Cd3Zn3SSe5 (P3m1), neutral V_Se (site 2 of 5), simulation box of 36 atoms / PBEsol (remark: doubtful) / calculated widest gap near the Fermi level: 0.643 eV
MgCd2Te3 (Cm), neutral V_Te (site 5 of 6), simulation box of 36 atoms / HSE06 / calculated widest gap near the Fermi level: 1.845 eV / calculated gap between filled and empty levels: 1.845 eV
LiTaO3 (Cmcm) / HSE06@PBE / calculated widest gap near the Fermi level: 5.588 eV / calculated gap between filled and empty levels: 5.588 eV; vs measured: LiTaO3 (R3c): band gap = 4.53 eV (powder, diffuse reflectance)
InAl5As5Sb (Cm) / HISS / calculated widest gap near the Fermi level: 2.020 eV / calculated gap between filled and empty levels: 2.020 eV
CsB3H3 (Fm-3m), Al_B, sublattice concentration 1/24 / HSE06 / calculated widest gap near the Fermi level: 4.510 eV / calculated gap between filled and empty levels: 4.510 eV
Rb2AuBi (Cmcm), Mn substituting for Au, 1 in 8 / r2SCAN+rVV10 / calculated widest gap near the Fermi level: 0.541 eV / calculated gap between filled and empty levels: 0.045 eV
tetragonal PtS, Sn_S, sublattice concentration 1/16 / HSE06 / calculated widest gap near the Fermi level: 0.478 eV / calculated gap between filled and empty levels: 0.451 eV / net spin moment of the cell: 2 μB / largest spin moment on one atom: 0.309 μB; vs measured: undoped PtS (P42/mmc): band gap = 0.64 eV (thermal gap)
In3Ga5As8 (Fmm2), Sb_As (next to 4 Ga), sublattice concentration 1/16 / HSE06 / calculated widest gap near the Fermi level: 0.735 eV / calculated gap between filled and empty levels: 0.735 eV
Mg2Pb4S5Se (Pmm2), neutral Pb_Mg (next to 4 S and 2 Se), simulation box of 24 atoms / HLE17 / calculated widest gap near the Fermi level: 1.179 eV / calculated gap between filled and empty levels: 1.179 eV
WO3 (Pbcn), Hf substituting for W, 1 in 8 / HSE06 (remark: doubtful: the k-mesh, or the interpolation on it, may be too coarse) / calculated widest gap near the Fermi level: 2.558 eV / net spin moment of the cell: 0.500 μB / largest spin moment on one atom: 0.077 μB; vs measured: undoped WO3 (phase not stated): band gap = 2.7 eV (indirect, approximate)
H3Sn2PCO3Cl2 (P-1) / LDA / calculated widest gap near the Fermi level: 3.213 eV / calculated gap between filled and empty levels: 3.213 eV
MgZn6Se5Te2 (R3m), neutral Te vacancy (next to 4 Zn), 42-atom cell / r²SCAN / calculated widest gap near the Fermi level: 0.732 eV / calculated gap between filled and empty levels: 0.732 eV
Bi3SbO7 (P-1), Cd_Bi (6-fold site), sublattice concentration 1/12 / HSE06 / calculated widest gap near the Fermi level: 2.513 eV / calculated gap between filled and empty levels: 0.989 eV / net spin moment of the cell: 1 μB / largest spin moment on one atom: 0.165 μB; vs measured: undoped Bi3SbO7 (P-1): band gap = 2.71 eV (powder, UV-vis diffuse reflectance)
CdGa2Se2Te2 (C2), Sb_Te, sublattice concentration 1/10 / PBEsol (remark: doubtful) / calculated widest gap near the Fermi level: 0.621 eV
Mg3Cd2Zn3O8 (P3m1) / PBEsol / calculated widest gap near the Fermi level: 0.605 eV / calculated gap between filled and empty levels: 0.605 eV
chalcopyrite MgGeAs2 / HSEsol / calculated widest gap near the Fermi level: 1.419 eV / calculated gap between filled and empty levels: 1.419 eV
Sr2GeSe4 (Ama2), P_Se (3-fold site), sublattice concentration 1/16 / HSE06 / calculated widest gap near the Fermi level: 1.286 eV / calculated gap between filled and empty levels: 1.286 eV / net spin moment of the cell: 1 μB / largest spin moment on one atom: 0.425 μB; vs measured: undoped Sr2GeSe4 (Ama2): band gap = 2.0 eV (optical)
stannite-type Cu2CdGeTe4 / PBEsol / calculated widest gap near the Fermi level: 0.306 eV / calculated gap between filled and empty levels: 0.000 eV
KCrS2O8 (P-3), vanadium at the S position, sublattice concentration 1/6 / HSE06 / calculated widest gap near the Fermi level: 3.605 eV / calculated gap between filled and empty levels: 0.952 eV / net spin moment of the cell: 8 μB / largest spin moment on one atom: 2.390 μB
Bi3InO6 (R-3), Zn_In (site 2 of 2), sublattice concentration 1/4 / r2SCAN+rVV10 / calculated widest gap near the Fermi level: 2.463 eV / calculated gap between filled and empty levels: 0.000 eV
Li2MgTiO4 (I-4m2), neutral V_O (6-fold site), simulation box of 40 atoms / B3LYP (remark: doubtful: the moment doesn't fit the electron count, so bands are partly filled on this k-mesh) / calculated widest gap near the Fermi level: 2.667 eV / calculated gap between filled and empty levels: 0.000 eV / net spin moment of the cell: 1.5 μB / largest spin moment on one atom: 0.190 μB
cubic In2O3, As_In (site 1 of 2), sublattice concentration 1/16 / PBEsol / calculated widest gap near the Fermi level: 0.895 eV / calculated gap between filled and empty levels: 0.895 eV; vs measured: In2O3 (Ia-3): optical gap = 3.75 eV (undoped)
Ba2LaRuO6 (P-1), Co_Ru, sublattice concentration 1/4 / HISS (remark: not the ground state; doubtful) / calculated widest gap near the Fermi level: 1.986 eV
Mg2SiTe4 (I-42m), Sb_Te, sublattice concentration 1/20 / HSE03 / calculated widest gap near the Fermi level: 1.209 eV / calculated gap between filled and empty levels: 1.209 eV / net spin moment of the cell: 1 μB / largest spin moment on one atom: 0.503 μB